First-principles data

Formula & Symmetry & Case & Theory & Remark & Result & measured \\
\hline
AlS (aluminum monosulfide) & - & sheet & DFT (LDA) & - & ionization energy 5.4 eV & - \\
Ge4C & C2/m, #12 & - & DFT-PBE & - & density of states within about 0.2 eV of the Fermi level 0.065 states/eV per atom & - \\
RbLiTi4O8 & F-43m, #216 & - & DFT-PBE & - & density of states within about 0.4 eV of the Fermi level 0.382 states/eV per atom; spin polarisation near the Fermi level 14.34 %; largest spin moment on one atom 0.158 μB & - \\
GeSi7 & Pmm2 & at 2 GPa & HSE06@PBE & - & calculated band gap 1.0 eV & - \\
TiSiC2 & P3m1, #156 & P3m1 order with 38% unlike pairs & DFT (r2SCAN) & doubtful: it includes the strain energy of another functional's geometry & energy relative to the P63mc order -15.55 meV/atom & - \\
BaPbNb2O6 & P4/mmm & - & MACE-MPA-0 (machine-learned potential) & - & formation energy -2.5 eV/atom & - \\
K3Au3Bi2 & P-6m2, #187 & - & DFT (r2SCAN) & - & formation energy -0.1 eV/atom & - \\
LiCu2VF7 & C2/c, #15 & - & PBE+U & - & formation energy -2.5 eV/atom & - \\
Cd5Ga3 & Pmmm, #47 & +3% biaxial strain in the (010) plane & DFT-PBEsol & doubtful & energy relative to the unstrained cell 8.392 meV/atom & - \\
CrHfF6 & Fm-3m & - & SevenNet-l3i5 (machine-learned potential) & - & volume 18 Å³/atom & - \\
In8TeSSe6 & Cm, #8 & -1.6% biaxial strain in the (100) plane & DFT (r2SCAN) & - & calculated smallest direct gap 1.150 eV & - \\
LiNbO3-type lithium tantalate & - & - & DFT (r2SCAN) & doubtful: the cell isn't fully relaxed & volume 11 Å³/atom & volume 10.57 Å³/atom (293 K, diffraction) \\
Sn2SiGeO8 & Pmmm, #47 & - & DFT (r2SCAN) & - & formation energy -2.0 eV/atom & - \\
LaBiAl2O6 & Fm-3m, #225 & - & HSE06@PBE & - & calculated band gap 3.8 eV & - \\
Sn3C2Ge & Imm2, #44 & - & MACE-MPA-0 (machine-learned potential) & - & lowest optical phonon at the zone centre (negative if imaginary) 79.53 cm⁻¹ & - \\
LiAuI4 & P21/c & +1.5% biaxial strain in the (001) plane & PBE+D3(BJ) & - & longest distance from Au to its first shell of neighbours 2.693 Å; strain normal to the (001) plane -1.362 % & - \\
MoPtS4 & - & sheet & DFT-PBEsol & - & mean distance to the nearest neighbour 2.391 Å; height between the outermost atoms 2.692 Å; lattice constant a 3.372 Å; lattice constant b 6.154 Å; mean distance from the Mo site to its 6 nearest neighbours 2.412 Å & - \\
Zn2SSe & P3m1, #156 & +2% uniaxial strain along [11-20], other dimensions held & DFT (LDA) & - & energy relative to the unstrained cell 2.852 meV/atom; uniaxial stress, positive in tension 2.411 GPa & - \\
In3Ga2P5 & I-4m2, #119 & -2.4% uniaxial strain along [100] & GFN1-xTB (tight binding) & - & energy relative to the unstrained cell 3.870 meV/atom; uniaxial stress, positive in tension -2.100 GPa & - \\
K4AgAuSbAs & Cm & - & PET-OMAD-S (machine-learned potential) & - & volume 31 Å³/atom & - \\
BSb (boron antimonide) & F-43m, #216 & - & PBE0 & - & calculated smallest direct gap 4.359 eV & - \\
Sr3ZrHfTiO9 & Amm2, #38 & at 10 GPa & DFT (LDA) & - & mean electron effective mass 0.57 m_e & - \\
BaMgS2 & R-3m, #166 & - & DFT-PBE & - & hole mass (harmonic mean over directions) 0.468 m_e & - \\
Fe2SeTe & - & sheet & DFT (r2SCAN) & doubtful & density of states within about 0.2 eV of the Fermi level 0.792 states/eV per atom; spin polarisation near the Fermi level -47.58 % & - \\
VSnS4 & Imma, #74 & - & hybrid DFT (HSE06) & - & net magnetic moment 0.2 μB/atom & - \\
CuRhAl & Pmmm & - & DFT-PBE & doubtful: it includes the strain energy of another functional's geometry & formation energy -0.3 eV/atom & - \\
HfTiO4 (hafnium titanate) & P2_1, #4 & +3% uniaxial strain along [001] & PET-OMat-S (machine-learned potential) & - & energy relative to the unstrained cell 7.488 meV/atom; uniaxial stress, positive in tension 7.200 GPa & - \\
InAg3Li4S4 & P-43m, #215 & - & DFT-PBE & - & mean electron effective mass 0.72 m_e & - \\
β-NaS & P63/mmc & - & PBE+D4 & - & volume 22 Å³/atom & NaS (R-3m): volume 26.23 Å³/atom (diffraction) \\
Sr2TiGeO6 & Fm-3m & - & MACE-MPA-0 (machine-learned potential) & - & longitudinal speed of sound in a polycrystal 7.561 km/s; transverse speed of sound in a polycrystal 4.489 km/s; elastic Debye temperature 650.8 K & - \\
Ba2HfTe4 & I4/mmm, #139 & - & RPBE & doubtful & density of states within about 0.2 eV of the Fermi level 0.079 states/eV per atom & - \\
W2Ti & Fmmm & - & DFT-PBE & - & volume 16 Å³/atom & - \\